Computed values

Experimentally, Cr23C6 (Fm-3m) has a = 10.638 Å (cubic). At the BLYP level, Cr23C6 in Fm-3m shows a lattice parameter along the a axis of 10.665 Å.
In experiments on CuNb3O8 (P21/c), a = 7.536 Å (powder X-ray diffraction, on the paper's own axes). At the DFT-PBEsol level, CuNb3O8 in P2_1/c shows a lattice parameter along the a axis of 7.482 Å, a b-axis lattice constant of 5.036 Å, a c of 15.218 Å and an angle between the a and c axes of 107.44 °.
In the lab, Cr2GaC (P63/mmc) shows a = 2.884, c = 12.605 Å (powder XRD). According to DFT-PBE, Cr2GaC in P63/mmc has a lattice parameter along the a axis of 2.877 Å and a c of 12.523 Å.
Measurements on Ca3Al2Si3O12 (Ia-3d) find a = 11.855 Å (grossular garnet, single crystal, neutron and X-ray diffraction). According to vdW-DF2, grossular garnet Ca3Al2Si3O12 has a lattice parameter along the a axis of 12.070 Å.
In the lab, Y2SiO5 (C2/c) shows a = 14.406, b = 6.728, c = 10.421 Å (diffraction, on the paper's own axes). At the r2SCAN+rVV10 level, X2-Y2SiO5 shows a lattice parameter along the a axis of 14.404 Å, a b-axis lattice constant of 6.694 Å, a c of 10.373 Å and an angle between the a and c axes of 122.24 °.
Experimentally, CeTe3 (Cmcm) has b = 26.02 Å (single crystal, X-ray diffraction, on the paper's own axes). According to r2SCAN+rVV10, CeTe3 in Cmcm has a lattice parameter along the a axis of 4.394 Å, a b-axis lattice constant of 26.108 Å and a c of 4.390 Å.
In experiments on AgAlSe2 (I-42d), a = 5.968 Å. According to r2SCAN0, chalcopyrite AgAlSe2 has a lattice parameter along the a axis of 6.003 Å and a c of 10.872 Å.
When UAs2 (P4/nmm) is measured, a = 3.954, c = 8.116 Å (Cu2Sb type (C38), X-ray powder diffraction). According to AM05, UAs2 in P4/nmm has a lattice parameter along the a axis of 3.903 Å and a c of 7.882 Å.